| crystal | space group | system | functional | remark | result | lab value |
|---|---|---|---|---|---|---|
| RuPt4Pd | P4/mmm | (110) surface, 3.9 Å film | MS-B86bl | doubtful | N(E) within ~0.2 eV of EF 1.344 states/eV per atom | - |
| monoclinic Pd2Ag5 | C2/m | neutral vacant Pd site, Ag-rich case, periodic cell with 28 atoms | PET-MAD-S 1.6 (machine-learned potential) | - | ΔEf 0.71 eV | - |
| trigonal Ag2Ti2HfS6 | P-31m | - | vdW-DF-cx | doubtful: it includes the strain energy of another functional's geometry | E_form -1.25 eV atom⁻¹ | - |
| cubic Y2NiZn | Fm-3m | Co replacing Ni, substitution level 1/8 | DFT (r2SCAN) | - | N(E) within ~0.4 eV of EF 0.646 states/eV per atom | - |
| cubic RuPdGa2 | Fm-3m | - | DFT (r2SCAN) | - | a 6.055 Å | - |
| trigonal TiMo2Se6 | P3m1 | neutral vacant Mo site (site 1 of 2), 36 atoms/cell | DFT (LDA) | - | N(E) within ~0.4 eV of EF 0.448 states/eV per atom | - |
| hexagonal MoN (molybdenum mononitride) | P63/mmc | neutral vacant N site, N-rich case, periodic cell with 32 atoms | DFT-PBEsol | - | ΔEf 1.77 eV | - |
| orthorhombic HfIn7Bi8 | Imm2 | middle dopant pair | DFT (r2SCAN) | - | N(E) within ~0.4 eV of EF 0.386 states/eV per atom | - |
| Sr2PdAl | R3m | (11-20) surface, 13.1 Å film | SG4 | - | N(E) within ~0.2 eV of EF 0.860 states/eV per atom | - |
| Hf2Mo4CN5 | C2 | neutral N vacancy (site 2 of 3), 36-atom cell | DFT (r2SCAN) | - | N(E) within ~0.4 eV of EF 0.377 states/eV per atom | - |
| antiperovskite Sc3InN | Pm-3m | Pb substituting for In, 1 in 7 | DFT (r2SCAN) | - | substitution energy 0.27 eV | - |
| TiS2I2 | C2/m | neutral Ti-on-I antisite, 30-atom cell | r2SCAN+D3(BJ)-ATM | - | net spin magnetic moment per cell 3 μ_B; largest atomic spin magnetic moment 1.228 μ_B | - |
| tetragonal NiAg8 | I4/mmm | (110) facet, film 12.0 angstroms in thickness | EAM (force field) | - | surface energy 0.95 J/m² | - |
| trigonal In5GaP2As4 | P3m1 | - | hybrid DFT (HSE06) | - | theoretical maximum gap around the Fermi energy 0.452 eV; theoretical gap between the highest occupied and lowest unoccupied levels 0.452 eV | - |
| Sr2GeO4 | Fddd | (010) surface, 5.2 Å film | optB86b-vdW | - | IP 5.57 eV | - |
| hexagonal Ta4V3 | P6/mmm | neutral vacant Ta site (15-fold site), 28 atoms/cell | TM | - | N(E) within ~0.4 eV of EF 1.121 states/eV per atom | - |
| cubic Sr2TiRuO6 | Fm-3m | Bi replacing Ru, substitution level 1/4 | DFT (r2SCAN) | - | N(E) within ~0.4 eV of EF 0.149 states/eV per atom; spin polarization ratio near the Fermi energy -83.18 %; net spin magnetic moment per cell 6.999 μ_B; largest atomic spin magnetic moment 1.385 μ_B | - |
| rhombohedral Mn2FeTaO6 | R3 | neutral vacant Mn site (site 2 of 2), 40 atoms/cell | MS-B86bl | - | net spin magnetic moment per cell 23 μ_B; largest atomic spin magnetic moment 4.480 μ_B | - |
| RuPtGa2 | P4/mmm | neutral Ga-on-Ru antisite, 32-atom cell | DFT (r2SCAN) | - | average outward displacement of the defect's nearest neighbors 0.029 Å; max. displacement of host atoms 0.075 Å | - |
| monoclinic Cu3AgZn2Si2Te8 | C2 | - | SevenNet-l3i5 (machine-learned potential) | - | E_form -0.19 eV atom⁻¹ | - |
| trigonal Hf3Zr3ZnBi2 | P31m | neutral Hf-on-Bi antisite, 27 atoms/cell | hybrid DFT (HSE06) | - | N(E) within ~0.4 eV of EF 0.520 states/eV per atom | - |
| rhombohedral CdSn3Se4 | R-3m | (10-10) facet, film 6.0 angstroms in thickness | WC | doubtful: it includes the strain energy of another functional's geometry | surface energy 0.45 J/m² | - |
| orthorhombic SrSn4 | Cmcm | (110) facet, film 18.3 angstroms in thickness | EV93 | - | theoretical energy band gap 0.00 eV | bulk SrSn4 (Cmcm): band gap = 0 eV (a metal, no gap) |
| orthorhombic Fe9Mo3Co2 | Amm2 | - | EAM (force field) | - | B0 199 GPa | - |